According to DFT (PBEsol), the IrCo$_4$Al$_5$(100) surface in Cmmm, #65 (8.1 Å film) has an electronic DOS in a window of about ±0.2 eV centered on the Fermi energy of 0.708 states/eV per atom.
According to r2SCAN+rVV10, the Fe$_\text{In}$ defect (site 2 of 4) in In$_4$NAs$_3$ in P2$_1$, #4 (1 in 16) (remark: doubtful: the moment doesn't fit the electron count, so bands are partly filled on this k-mesh) has a net spin magnetisation per cell of 3.149 Bohr magnetons and a max. atomic spin moment m$_s$ of 3.080 Bohr magnetons.
At the hybrid DFT (HSE06) level, the beta-RbCrCl$_3$(110) surface (12.0 Å film) (remark: not the ground state) shows a ⟨d$_{NN}$⟩ of 2.573 Å, a film thickness measured between the outermost atomic centers of 9.816 Å and a minimum distance between any two atoms of 2.387 Å.
According to rVV10, the In$_\text{Cd}$ defect in CdAt$_2$ in C2/m, #12 (1 in 12) has a cell parameter a of 7.671 Å, a lattice parameter b of 4.427 Å, a c lattice constant of 7.468 Å, an average of the 6 shortest interatomic distances from the doping site of 3.216 Å and a lattice volume change on a per-atom basis of -0.112 %.
In the lab, AgGaTe2 (I-42d) shows a volume of 29.51 Å³/atom (diffraction). At the PET-MAD-S 1.6 (machine-learned potential) level, AgGaTe$_2$ (silver gallium telluride) in R3m, #160 shows an atomic volume of 31 Å³ per atom.
According to optB88-vdW, Fe$_3$Co$_2$Ni$_5$ in P3m1, #156 has an electronic DOS in a window of about ±0.4 eV centered on the Fermi energy of 1.302 states/eV per atom, a spin polarisation near the Fermi level of -33.46 % and a max. atomic spin moment m$_s$ of 2.325 Bohr magnetons.
At the hybrid DFT (HSE06) level, the Cd$_\text{i}^{0}$ defect in K$_4$CdCl$_6$ (potassium hexachlorocadmate) in R$\bar{3}$c, #167 (44-atom cell, from the pure elements) (remark: doubtful: it includes the strain energy of another functional's geometry) shows an E$_f$ of 2.3 eV.
According to DFT (PBEsol), the NiCu$_6$(001) surface in C2/m, #12 (22.5 Å film) has a surface energy γ of 1.9 J/m2.
According to DFT (PBEsol), the (100) surface of Pd3Ni7 in C2/m (6.4 Å film) has a work function of 4.7 eV.
At the WC level, a (10-10) film of Ti2NiAl3 (about 9 Å thick (on the ordered crystal's own axes), with Pt for the outermost Al) (remark: doubtful) shows a work function of 3.9 eV.
At the DFT (PBEsol) level, InAl3P3Sb in R3m shows an average electron effective mass of 0.33 m0.
According to r2SCAN-L, Hf substituting for Sc (10-fold site) in Sc3Pd2 in R-3 (1 in 18) (remark: doubtful: it includes the strain energy of another functional's geometry) has a substitutional energy of 0.5 eV.
At the DFT (LDA) level, the Va$_\text{P}^{0}$ defect (site 6 of 6) in In$_3$AlNP$_3$ in Cm, #8 (48-atom cell, from the pure elements) (remark: doubtful: it includes the strain energy of another functional's geometry) shows an E$_f$ of 2.1 eV.
At the DFT (r2SCAN) level, the ordered Cd$_{0.4}$Hg$_{0.6}$S$_{0.4}$Te$_{0.6}$(11$\bar{2}$0) surface in R3m, #160 (8.8 Å film) shows an electron affinity of 4.2 eV.
At the hybrid DFT (HSE06) level, the ordered Hf$_{0.5}$Zr$_{0.5}$B$_2$(11$\bar{2}$0) surface in P6/mmm, #191 (7.9 Å film) shows an electronic DOS in a window of about ±0.2 eV centered on the Fermi energy of 0.275 states/eV per atom.
At the r2SCAN+rVV10 level, a neutral H interstitial in CrIr2Rh in Amm2 (32-atom cell, from the pure elements) (remark: doubtful: it includes the strain energy of another functional's geometry) shows an E$_f$ of 0.3 eV.
In experiments on undoped Al2SiO5 (Pnma), the band gap is 9.1 eV (single crystal, XPS valence edge plus core-level electron energy loss onset). According to HSEsol, Sn substituting for Si in sillimanite (Al2SiO5) in Pnma (1 in 4) has a calculated largest gap near E$_F$ of 5.728 eV and a calculated electronic gap between occupied and empty levels of 5.728 eV.
At the SCAN+rVV10 level, UBiTe in P4/nmm, #129 shows a max. atomic spin moment m$_s$ of 2.701 Bohr magnetons.
According to hybrid DFT (HSE06), the La$_\text{Sc}$ defect in LuScO$_3$ (lutetium scandate) in P6$_3$/mmc, #194 (1 in 6) (remark: doubtful: two programs disagree under PBEsol) has a substitutional energy of 1.6 eV.
At the GW (G0W0@r2SCAN) level, the Cu$_\text{Mg}$ defect (site 3 of 3) in Mg$_3$Cd$_2$Zn$_2$O$_7$ in Cm, #8 (1 in 9) shows a calculated largest gap near E$_F$ of 1.800 eV and a calculated electronic gap between occupied and empty levels of 1.800 eV.
At the DFT (PBEsol) level, VPd$_2$Au in R3m, #160 shows an atomic volume of 15 Å³ per atom.
According to r2SCAN+rVV10, the Cs$_2$ScAgF$_6$(110) surface in Fm$\bar{3}$m, #225 (12.6 Å film) has a surface energy γ of 0.5 J/m2.
At the r2SCAN+D3(BJ) level, the Na$_\text{Sn}$ defect in Ca$_2$SnO$_4$ (calcium orthostannate) in Pbam, #55 (1 in 4) shows a net spin magnetisation per cell of 3 Bohr magnetons and a max. atomic spin moment m$_s$ of 0.713 Bohr magnetons.
According to r2SCAN+D3(BJ)-ATM, the Y$_3$Se$_2$(10$\bar{1}$1) surface in R$\bar{3}$c, #167 (5.7 Å film) has an electronic DOS in a window of about ±0.2 eV centered on the Fermi energy of 0.859 states/eV per atom.
At the MACE-MPA-0 (machine-learned potential) level, ScHf$_2$Si$_2$ in P4/mbm, #127 (remark: without LO-TO splitting) shows a maximum zone-center phonon frequency (no LO-TO splitting) of 360 1/cm.
At the hybrid DFT (HSE06) level, the (100) surface plane of Ge (germanium) in P4$_2$/mnm, #136 (11.2 Å film, hydrogen-capped) shows a calculated band gap E$_g$ of 2.2 eV.
According to SevenNet-0 (machine-learned potential), Mo$_4$Cr$_5$ in I4/mmm, #139 has a bulk modulus K of 237 GPa.
According to hybrid DFT (HSE06), HfCr3C2N2 in P-1 has a calculated band gap E$_g$ of 0.0 eV.
Measurements on ZnTe (F-43m) find a surface energy of 0.56 J/m² ((110) face, fracture energy, fracture experiments). According to PET-OMAD-S (machine-learned potential), the (010) surface plane of ZnTe (zinc telluride) in Pmmn, #59 (13.2 Å film) has a surface energy γ of 0.2 J/m2.
At the DFT (PBEsol) level, the Va$_\text{In}^{0}$ defect (site 1 of 2) in TlIn$_4$I$_5$ in R$\bar{3}$m, #166 (30-atom cell) shows a calculated largest gap near E$_F$ of 1.131 eV and a calculated electronic gap between occupied and empty levels of 0.000 eV.
According to hybrid DFT (HSE06), the (100) surface of CdHgSSe in Pmn21 (4.2 Å film) has a ⟨d$_{NN}$⟩ of 2.489 Å, a film thickness measured between the outermost atomic centers of 2.663 Å and a minimum distance between any two atoms of 2.449 Å.
At the DFT (r2SCAN) level, W$_5$MoIr$_5$Cu in Pm, #6 shows an electronic DOS in a window of about ±0.4 eV centered on the Fermi energy of 0.565 states/eV per atom.